OsMnCsO6 in P-31m
functional: r²SCAN
lattice constant a: 5.156 Å
lattice constant c: 13.04 Å
density: 5.244 g/cm³
mean distance to the nearest neighbour: 2.006 Å

Co6FeHf2 in C2/m
functional: GGA-PBEsol
lattice constant a: 4.635 Å
lattice constant b: 8.032 Å
lattice constant c: 6.182 Å
density: 11.51 g/cm³
mean distance to the nearest neighbour: 2.418 Å
β of the conventional cell: 106.1 °

C16H4Cl4N4 in P-1, (001)-plane biaxial strain: -0.5%
functional: r²SCAN+D3(BJ)
lattice constant a: 5.725 Å
lattice constant b: 6.095 Å
lattice constant c: 10.47 Å
density: 1.870 g/cm³
mean distance to the nearest neighbour: 1.318 Å
shortest distance from N to its first shell of neighbours: 1.293 Å

ordered CaAlSi0.5Ge0.5O4F in C2
functional: HSE
lattice constant a: 6.531 Å
lattice constant b: 8.591 Å
lattice constant c: 7.033 Å
density: 3.733 g/cm³
mean distance to the nearest neighbour: 1.805 Å
β of the conventional cell: 115.4 °

C7H7N5O2S in P-1, at a pressure of 6 GPa
functional: r²SCAN+D3(BJ)
lattice constant a: 6.331 Å
lattice constant b: 6.769 Å
lattice constant c: 9.374 Å
density: 2.034 g/cm³
mean distance to the nearest neighbour: 1.164 Å
shortest distance from H to its first shell of neighbours: 1.007 Å
experiment: C7H7N5O2S (P-1): a = 7.04, b = 7.171, c = 10.367 Å (single crystal, 296 K, single-crystal X-ray diffraction, on the paper's own axes)

SnTl2F2Cl4 in C2/m
functional: r²SCAN+rVV10
lattice constant a: 9.013 Å
lattice constant b: 9.850 Å
lattice constant c: 6.640 Å
density: 5.401 g/cm³
mean distance to the nearest neighbour: 2.395 Å
β of the conventional cell: 132.5 °

ZrHf4BN4 in I4/m
functional: r²SCAN
lattice constant a: 7.272 Å
lattice constant c: 4.564 Å
density: 12.00 g/cm³
mean distance to the nearest neighbour: 2.248 Å

AlMo2Ti3 in P4/mmm
functional: r²SCAN
lattice constant a: 3.230 Å
lattice constant c: 9.201 Å
density: 6.270 g/cm³
mean distance to the nearest neighbour: 2.707 Å
shortest distance from Al to its first shell of neighbours: 2.813 Å
longest distance from Al to its first shell of neighbours: 3.230 Å

Al4N2AsSb in Pmm2, -2% biaxial strain in the (100) plane
functional: r²SCAN
remark: doubtful: the k-mesh, or the interpolation on it, may be too coarse
lattice constant a: 3.432 Å
density: 4.248 g/cm³
mean distance to the nearest neighbour: 2.084 Å
shortest distance from Sb to its first shell of neighbours: 2.589 Å
longest distance from Sb to its first shell of neighbours: 2.701 Å
strain normal to the (100) plane: 2.846 %

ZnRhCa2O6 in C2/m, at a pressure of 2.5 GPa
functional: r²SCAN
lattice constant a: 9.360 Å
lattice constant b: 5.410 Å
lattice constant c: 5.500 Å
density: 5.023 g/cm³
mean distance to the nearest neighbour: 2.006 Å
shortest distance from Rh to its first shell of neighbours: 1.920 Å

GdCoPb5 in P4/mmm, +1% biaxial strain in the (001) plane
functional: GGA-PBEsol
lattice constant a: 4.785 Å
lattice constant c: 7.852 Å
density: 11.57 g/cm³
mean distance to the nearest neighbour: 2.997 Å
shortest distance from Gd to its first shell of neighbours: 3.381 Å
longest distance from Gd to its first shell of neighbours: 3.383 Å

ZrP2O6F2 in P-3m1
functional: r²SCAN+D3(BJ)
lattice constant a: 5.460 Å
lattice constant c: 5.701 Å
density: 3.240 g/cm³
mean distance to the nearest neighbour: 1.564 Å